{"formula": "AuY15O24", "sg": "R-3", "xc": "HSE", "theoretical largest energy gap near the Fermi level [eV]": 2.264, "theoretical energy separation between the highest filled and lowest empty states [eV]": 2.264, "largest single-site spin moment (m_max) [μ_B]": 0.918}
{"formula": "Ta2RuNiSn2", "sg": "I-42d", "case": "Co substituting for Ru, 1 in 4", "xc": "mBJ", "theoretical largest energy gap near the Fermi level [eV]": 0.373, "theoretical energy separation between the highest filled and lowest empty states [eV]": 0.000}
{"formula": "GaAl6P2As5", "sg": "R3m", "case": "Sn substituting for Al (site 6 of 6), 1 in 18", "xc": "HSE", "remark": "doubtful: the k-mesh, or the interpolation on it, may be too coarse", "theoretical largest energy gap near the Fermi level [eV]": 1.212, "total spin magnetic moment of the cell [μ_B]": 1, "largest single-site spin moment (m_max) [μ_B]": 0.154}
{"formula": "ZnAg2SiO4", "sg": "Pc", "xc": "B1WC", "theoretical largest energy gap near the Fermi level [eV]": 1.986, "theoretical energy separation between the highest filled and lowest empty states [eV]": 1.986}
{"formula": "2H-cuprous aluminate", "sg": "P63/mmc", "xc": "HLE17", "theoretical largest energy gap near the Fermi level [eV]": 2.473, "theoretical energy separation between the highest filled and lowest empty states [eV]": 2.473}
{"formula": "CdBeGe2As4", "sg": "I-4", "xc": "PBEsol+D3(BJ)", "theoretical largest energy gap near the Fermi level [eV]": 0.340, "theoretical energy separation between the highest filled and lowest empty states [eV]": 0.340}
{"formula": "ZrPbSc2O6", "sg": "R3", "case": "Hf at the Sc position (Hf_Sc) (site 2 of 2), 1 in 8", "xc": "r2SCAN+rVV10", "remark": "doubtful: the moment doesn't fit the electron count, so bands are partly filled on this k-mesh", "theoretical largest energy gap near the Fermi level [eV]": 3.409, "theoretical energy separation between the highest filled and lowest empty states [eV]": 0.000}
{"formula": "In2Ag2SSe3", "sg": "C2", "case": "Cd at the In position (Cd_In), 1 in 8", "xc": "r²SCAN", "theoretical largest energy gap near the Fermi level [eV]": 0.555, "theoretical energy separation between the highest filled and lowest empty states [eV]": 0.000}
{"formula": "ZrLi2K2Te4", "sg": "C222", "xc": "HISS", "theoretical largest energy gap near the Fermi level [eV]": 2.511, "theoretical energy separation between the highest filled and lowest empty states [eV]": 2.511}
{"formula": "pyroxene-type GaBiO3", "xc": "DFT-LDA", "theoretical largest energy gap near the Fermi level [eV]": 1.791, "theoretical energy separation between the highest filled and lowest empty states [eV]": 1.791}
{"formula": "Rb2CuTaSe4", "sg": "P-1", "case": "Zn substituting for Cu, 1 in 4", "xc": "HSE", "theoretical largest energy gap near the Fermi level [eV]": 1.832, "theoretical energy separation between the highest filled and lowest empty states [eV]": 1.024, "total spin magnetic moment of the cell [μ_B]": 1, "largest single-site spin moment (m_max) [μ_B]": 0.530}
{"formula": "Hg2GeSe4", "sg": "I-4", "case": "Ga at the Hg position (Ga_Hg) (site 2 of 2), 1 in 10", "xc": "r²SCAN", "theoretical largest energy gap near the Fermi level [eV]": 0.828, "theoretical energy separation between the highest filled and lowest empty states [eV]": 0.000, "experiment": "undoped Hg2GeSe4 (I-4): band gap 1.17 eV (powder, UV-vis diffuse reflectance)"}
{"formula": "FrAsTeO6", "sg": "P312", "xc": "r²SCAN", "theoretical largest energy gap near the Fermi level [eV]": 3.582, "theoretical energy separation between the highest filled and lowest empty states [eV]": 3.582}
{"formula": "Zn2Sn3CdO6", "sg": "Pm", "xc": "HSE06+D3", "theoretical largest energy gap near the Fermi level [eV]": 0.996, "theoretical energy separation between the highest filled and lowest empty states [eV]": 0.996}
{"formula": "Ge7S3SeTe3", "sg": "P1", "xc": "HSEsol", "remark": "doubtful", "theoretical largest energy gap near the Fermi level [eV]": 0.336, "theoretical energy separation between the highest filled and lowest empty states [eV]": 0.336}
{"formula": "Rb2TlInI4", "sg": "P2/m", "case": "Br substituting for I (next to 2 In, 3 Rb and 1 Tl), 1 in 16", "xc": "B3PW91", "theoretical largest energy gap near the Fermi level [eV]": 3.830, "theoretical energy separation between the highest filled and lowest empty states [eV]": 3.830}
{"formula": "HgCd4S4Te", "sg": "Cm", "case": "Sb at the S position (Sb_S) (site 3 of 4), 1 in 12", "xc": "HSE", "theoretical largest energy gap near the Fermi level [eV]": 0.865, "theoretical energy separation between the highest filled and lowest empty states [eV]": 0.000}
{"formula": "ferroelectric lithium tantalate", "case": "Ga at the Li position (Ga_Li), 1 in 8", "xc": "HSE", "remark": "doubtful: the moment doesn't fit the electron count, so bands are partly filled on this k-mesh", "theoretical largest energy gap near the Fermi level [eV]": 5.010, "theoretical energy separation between the highest filled and lowest empty states [eV]": 0.000, "total spin magnetic moment of the cell [μ_B]": 0.750, "largest single-site spin moment (m_max) [μ_B]": 0.118, "experiment": "undoped LiTaO3 (R3c): band gap 4.7 eV"}
{"formula": "InAl2P2As", "sg": "P63mc", "xc": "DD-RSH-CAM", "theoretical largest energy gap near the Fermi level [eV]": 1.621, "theoretical energy separation between the highest filled and lowest empty states [eV]": 1.621}
{"formula": "Zn2Cd3MgO6", "sg": "Cm", "case": "Mn at the Zn position (Mn_Zn) (site 1 of 2), 1 in 4", "xc": "r2SCAN0", "remark": "doubtful", "theoretical largest energy gap near the Fermi level [eV]": 2.162}
{"formula": "Ge5Si3", "sg": "Pm", "case": "neutral Si on the Ge site (Si_Ge) (site 5 of 5), 32-atom cell", "xc": "evGW@r2SCAN", "theoretical largest energy gap near the Fermi level [eV]": 0.638, "theoretical energy separation between the highest filled and lowest empty states [eV]": 0.638}
{"formula": "Sr2ZrSnO6", "sg": "C2/m", "case": "neutral Sr vacancy, 30-atom cell", "xc": "HSE", "theoretical largest energy gap near the Fermi level [eV]": 5.284, "theoretical energy separation between the highest filled and lowest empty states [eV]": 0.000, "total spin magnetic moment of the cell [μ_B]": 2, "largest single-site spin moment (m_max) [μ_B]": 0.342}
{"formula": "Li3Cs3As2", "sg": "R-3m", "case": "Zn at the Li position (Zn_Li), 1 in 12", "xc": "HSE", "theoretical largest energy gap near the Fermi level [eV]": 1.668, "theoretical energy separation between the highest filled and lowest empty states [eV]": 0.000}
{"formula": "Ag4Hg2Sn2S5ClSe2", "sg": "Cm", "case": "far pair", "xc": "r2SCAN+rVV10", "theoretical largest energy gap near the Fermi level [eV]": 0.591, "theoretical energy separation between the highest filled and lowest empty states [eV]": 0.591}
{"formula": "Ga3PAsSb", "sg": "Pmn21", "case": "Sn at the Ga position (Sn_Ga) (next to 1 As, 2 P and 1 Sb), 1 in 12", "xc": "HSE", "theoretical largest energy gap near the Fermi level [eV]": 0.372, "theoretical energy separation between the highest filled and lowest empty states [eV]": 0.000}
{"formula": "gallium phosphide", "case": "Bi at the P position (Bi_P), 3.7% Bi", "xc": "HSE", "theoretical largest energy gap near the Fermi level [eV]": 2.033, "theoretical energy separation between the highest filled and lowest empty states [eV]": 2.033, "experiment": "undoped GaP (sphalerite, F-43m): band gap 2.35 eV (298 K)"}
{"formula": "In7PAs4Sb2", "sg": "P1", "case": "neutral vacancy on the Sb sublattice (V_Sb) (site 2 of 2), 28-atom cell", "xc": "HSE", "theoretical largest energy gap near the Fermi level [eV]": 0.332, "theoretical energy separation between the highest filled and lowest empty states [eV]": 0.000}
{"formula": "Zn3V2O8", "sg": "Cmce", "case": "Bi substituting for V, 1 in 4", "xc": "revPBE0", "theoretical largest energy gap near the Fermi level [eV]": 3.487, "theoretical energy separation between the highest filled and lowest empty states [eV]": 3.487, "experiment": "undoped Zn3V2O8 (Cmce): band gap 2.96 eV (powder, UV-vis absorption edge with integrating sphere)"}
{"formula": "2H-tin disulfide", "case": "Cd at the Sn position (Cd_Sn), 1 in 9", "xc": "DFT-LDA", "theoretical largest energy gap near the Fermi level [eV]": 0.955, "theoretical energy separation between the highest filled and lowest empty states [eV]": 0.000, "experiment": "SnS2 (P-3m1): band gap 2.2 eV (n-type)"}
{"formula": "ThFe4P12", "sg": "Im-3", "case": "neutral Fe vacancy, 34-atom cell", "xc": "r²SCAN", "theoretical largest energy gap near the Fermi level [eV]": 0.428, "theoretical energy separation between the highest filled and lowest empty states [eV]": 0.000}
{"formula": "HfAsO4F", "sg": "C2/m", "case": "Se substituting for O (site 1 of 3), 1 in 16", "xc": "r²SCAN", "theoretical largest energy gap near the Fermi level [eV]": 3.441, "theoretical energy separation between the highest filled and lowest empty states [eV]": 3.441}
{"formula": "AuSbS2", "sg": "P-1", "case": "neutral vacancy on the Sb sublattice (V_Sb), 32-atom cell", "xc": "rVV10", "theoretical largest energy gap near the Fermi level [eV]": 0.788, "theoretical energy separation between the highest filled and lowest empty states [eV]": 0.082}